Simulation summary

Task: estimate the HSE06 result for cubic Sn3SiC4 (P-43m, no. 215) (biaxially strained by -1.2% in the (001) plane).
Answer: calculated minimum direct energy gap 2.382 eV

Task: estimate the PET-OMat-S (machine-learned potential) result for monoclinic Ni4CoZr3Si4 (Pm, no. 6).
Answer: heat of formation -0.74 eV/atom

Task: estimate the PBEsol result for cubic SnTiBa2O6 (Fm-3m, no. 225).
Answer: wavenumber of the lowest-lying optical phonon at the Brillouin zone centre (negative if imaginary) 123.8 1/cm and average ε_∞ 5.332

Q: What does MACE-MPA-0+D3(BJ) (machine-learned potential) give for monoclinic Sb4Se3Te3 (C2/m, no. 12) (P = 1.5 GPa)?
A: The volume per atom is 28.1 A^3/atom.

Q: What does PBEsol give for rhombohedral GaLiTe2 (R3m, no. 160) (keeping the LiAlTe2 lattice)?
A: The mean nearest-neighbour distance is 2.590 Å and the average distance from the Ga site to its 4 nearest neighbors is 2.692 Å.

Task: estimate the PBEsol result for orthorhombic AlNi (Pnma, no. 62).
Answer: DOS within ~0.2 eV of E_F 0.368 states/eV per atom

Task: estimate the PBEsol result for cubic MnLiNa2F6 (Fm-3m, no. 225).
Answer: volume per atom 11.5 A^3/atom

Q: What does AM05 give for trigonal HfS2 (P-3m1, no. 164) (keeping the HfSe2 lattice)?
A: The calculated minimum direct energy gap is 1.870 eV.

Q: What does PBEsol give for NaSb (P63/mmc) (started as NiAs type)?
A: The density ρ is 4.326 g/cm³, the mean nearest-neighbour distance is 2.927 Å, the unit cell dimension a is 4.837 Å, the lattice constant c is 5.486 Å and the minimum distance from Na to any other atom is 2.743 Å.
Measurements on NaSb (monoclinic, P21/c) find a density of 4.03 g/cm³ (calculated from crystal structure).

Task: estimate the HSE06@PBE result for pyrochlore Ta2Cd2O7 (biaxially strained by +3% in the (001) plane).
Answer: calculated band gap 3.38 eV
Measurements on unstrained Ta2Cd2O7 (Fd-3m) find a band gap of 3.35 eV.

Q: What does RPBE give for SnSi5 (Amm2) (remark: doubtful: it includes the strain energy of another functional's geometry)?
A: The heat of formation is 0.10 eV/atom.

Q: What does bond-order (force field) give for Cd5ZnTe6 (P3m1)?
A: The volume per atom is 32.9 A^3/atom.

Task: estimate the WC result for rhombohedral FePd (R-3m, no. 166).
Answer: DOS within ~0.2 eV of E_F 0.847 states/eV per atom, avg. Fermi velocity v_F 3.911 10⁵ m/s, spin polarization near E_F -68.22 % and maximum local spin moment 2.929 μ_B
Measurements on FePd (P4/mmm) find an ordered moment of 2.9 μB (for Fe, neutron diffraction).

Q: What does r2SCAN+rVV10 give for γ-Nb4N3?
A: The DOS within ~0.2 eV of E_F is 0.367 states/eV per atom.

Q: What does PW91 give for NiAs-type MoN (P6_3/mmc, no. 194)?
A: The volume per atom is 10.1 A^3/atom.
Measurements on MoN (P63mc) find a volume of 10.01 Å³/atom (diffraction).

Task: estimate the PBE+D3(BJ) result for monoclinic VBiS4 (P2/m, no. 10) (uniaxial strain ε = +0.75% along [010]) (remark: doubtful: the average over energy may be far from the value at the Fermi level itself, and can even change the other way).
Answer: DOS within ~0.2 eV of E_F 0.350 states/eV per atom

Q: What does rev-vdW-DF2 give for monoclinic Sn4Si3C (Pm, no. 6) (remark: without LO-TO splitting)?
A: The top zone-centre optical mode is 713 1/cm.

Task: estimate the CHGNet 0.3.0 (machine-learned potential) result for tetragonal NbVO4 (P-42_1m, no. 113) (biaxially strained by -2.4% in the (110) plane).
Answer: volume per atom 11.2 A^3/atom

Task: estimate the revPBE result for cubic PbAu2 (Fd-3m, no. 227) (biaxially strained by +2% in the (001) plane) (remark: doubtful).
Answer: strain-induced change in total energy 3.595 meV atom⁻¹

Task: estimate the GFN1-xTB (tight binding) result for orthorhombic Ga3PAs2 (Imm2, no. 44).
Answer: G_VRH 31.86 GPa, Young's modulus (Voigt–Reuss–Hill average) 81.31 GPa, VRH Poisson's ratio 0.276, calculated Vickers hardness (empirical relation) 4.811 GPa, aggregate compressional wave velocity V_P 4.731 km s⁻¹ and polycrystalline transverse sound velocity 2.631 km s⁻¹

Task: estimate the RPBE result for trigonal Zn2SrSb2 (P-3m1, no. 164) (uniaxial strain ε = -3% along [11-20]).
Answer: calculated band gap 0.00 eV
When unstrained Zn2SrSb2 (P-3m1) is measured, the band gap is 0.27 eV (polycrystal, thermal gap from the Seebeck maximum).

Task: estimate the PET-OMat-S (machine-learned potential) result for a sheet of BiSb3Te6 (+2% biaxial strain in its plane).
Answer: strain-induced change in total energy 5.317 meV atom⁻¹ and average in-plane stress σ_2D (+ tensile, − compressive) 1.232 N/m

Task: estimate the r2SCAN result for monoclinic Mo5W3N8 (Cm, no. 8) (biaxially strained by -1% in the (001) plane).
Answer: volume per atom 10.0 A^3/atom

Q: What does PBEsol give for monoclinic GeSi2 (C2/m, no. 12) (biaxially strained by -3% in the (001) plane)?
A: The unit cell dimension a is 12.54 Å, the length of lattice vector b is 3.791 Å, the lattice constant c is 5.597 Å, the density ρ is 3.538 g/cm³, the mean nearest-neighbour distance is 2.330 Å and the shortest Ge–neighbor distance in the first coordination shell is 2.369 Å.